DFT results

cubic BaRuO$_{3}$, +2% uniaxial strain along [111] by SevenNet-0 (machine-learned potential) => mean atomic volume 13.6 Å³/atom; vs observed: unstrained BaRuO3 (R-3m): volume 13.78 Å³/atom (diffraction)
CdSn$_{3}$S$_{2}$Se$_{2}$ (R$\bar{3}$m, #166), -0.5% biaxial strain in the (0001) plane by LDA => lattice strain Δd/d$_{0}$ of the (0001) planes 0.626 %